Calculated properties

Crystal, Symmetry, Case, Method, Result, measured
Al2AsN, P-4m2, -, PBEsol, mass density 3.804 g/cm3; mean nearest-neighbour distance 2.082 Å; mean separation ⟨d⟩ between arsenic and its 4 closest neighbors 2.383 Å; mean separation ⟨d⟩ between nitrogen and its 4 closest neighbors 1.981 Å, -
MoLi2O4, Fd-3m, -, PBEsol, mass density 3.902 g/cm3; mean nearest-neighbour distance 1.875 Å; cell length a 8.395 Å; ⟨d⟩ from the Li site to its 6 NNs 2.123 Å, "a = 8.434 Å (spinel, high-temperature phase, phenakite type under normal conditions); MoLi2O4 (R-3): density = 3.03 g/cm³ (single crystal)"
WHfN, P3m1, -, PBEsol, mass density 15.55 g/cm3; mean nearest-neighbour distance 2.150 Å; cell length a 3.111 Å; unit cell dimension c 4.794 Å; ⟨d⟩ from the W site to its 3 NNs 2.125 Å, -
rock salt SiC, -, -, r2SCAN, mass density 4.069 g/cm3; mean nearest-neighbour distance 2.015 Å; cell length a 4.030 Å; shortest Si–X distance (X any atom) 2.015 Å, SiC (hexagonal or cubic): density = 3.217 g/cm³
hcp Lu, -, -, PBEsol, mass density 10.58 g/cm3; mean nearest-neighbour distance 3.330 Å; cell length a 3.446 Å; unit cell dimension c 5.341 Å; ⟨d⟩ from the Lu site to its 12 NNs 3.388 Å, "density = 9.84 g/cm³ (hexagonal, 298 K), a = 3.503 Å"
RhAg3Sc4, Im-3m, -, PBEsol, mass density 6.814 g/cm3; mean nearest-neighbour distance 2.884 Å; cell length a 6.661 Å; mean separation ⟨d⟩ between rhodium and its 8 closest neighbors 2.884 Å; mean separation ⟨d⟩ between silver and its 8 closest neighbors 2.884 Å, -
CdGeO3 ilmenite, R-3, -, PBEsol, mass density 6.783 g/cm3; mean nearest-neighbour distance 1.957 Å; cell length a 5.132 Å; unit cell dimension c 15.01 Å; ⟨d⟩ from the Ge site to its 6 NNs 1.921 Å, "a = 5.099, c = 14.932 Å (structure refinement); CdGeO3 (diopside type, C2/c): density = 5.7 g/cm³ (direct density measurement)"
zinc blende CdS, F-43m, (001)-plane biaxial strain: -2.4%, PBEsol, mass density 4.901 g/cm3; mean nearest-neighbour distance 2.516 Å; shortest S–neighbor distance in the first coordination shell 2.516 Å; longest S bond length in the first coordination shell 2.516 Å; strain perpendicular to the (001) plane 3.483 %, "unstrained CdS (cubic, F-43m): density = 4.82 g/cm³"
Sn2ZnO3, P-3m1, -, r2SCAN, mass density 7.041 g/cm3; mean nearest-neighbour distance 2.353 Å; cell length a 3.294 Å; unit cell dimension c 8.803 Å; ⟨d⟩ from the Sn site to its 6 NNs 2.513 Å, -
CdMgS2, P3m1, -, PBEsol, mass density 3.523 g/cm3; mean nearest-neighbour distance 2.469 Å; cell length a 4.076 Å; unit cell dimension c 6.578 Å; ⟨d⟩ from the Mg site to its 4 NNs 2.458 Å, -
AlGa3Sb4, R3m, -, PBEsol, mass density 5.221 g/cm3; mean nearest-neighbour distance 2.649 Å; cell length a 4.334 Å; unit cell dimension c 42.42 Å; ⟨d⟩ from the Sb site to its 4 NNs 2.653 Å, -
cubic K3Sb, Fm-3m, -, PBEsol, mass density 2.737 g/cm3; mean nearest-neighbour distance 3.611 Å; cell length a 8.340 Å; ⟨d⟩ from the K site to its 8 NNs 3.611 Å, "density = 2.59 g/cm³ (cubic, BiF3 type, X-ray density), a = 8.493 Å (cubic, BiF3 type)"
BiLi6Sb, Pmmn, 2:2 superlattice, r2SCAN, mass density 4.282 g/cm3; mean nearest-neighbour distance 2.835 Å; b-axis length 6.615 Å; unit cell dimension c 9.347 Å; mean separation ⟨d⟩ between antimony and its 8 closest neighbors 2.850 Å; mean separation ⟨d⟩ between bismuth and its 8 closest neighbors 2.875 Å, -
GaAs, -, [110] axis strained uniaxially by +2.4%, PBEsol, mass density 5.225 g/cm3; mean nearest-neighbour distance 2.453 Å; shortest As–neighbor distance in the first coordination shell 2.453 Å; longest As bond length in the first coordination shell 2.472 Å; ⟨ε_⊥⟩ -0.593 %, "unstrained GaAs (cubic, F-43m): density = 5307 kg/m³ (single crystal)"
zinc-blende InP, F-43m, -2.25% uniaxial strain along [001], PBEsol, mass density 4.797 g/cm3; mean nearest-neighbour distance 2.541 Å; shortest In–neighbor distance in the first coordination shell 2.541 Å; longest In bond length in the first coordination shell 2.541 Å; ⟨ε_⊥⟩ 0.820 %, "unstrained InP (zincblende, F-43m): density = 4.78 g/cm³"
PtCuIrRu, P4mm, -, PBEsol, mass density 16.97 g/cm3; mean nearest-neighbour distance 2.626 Å; cell length a 2.706 Å; unit cell dimension c 7.376 Å; ⟨d⟩ from the Pt site to its 8 NNs 2.678 Å, -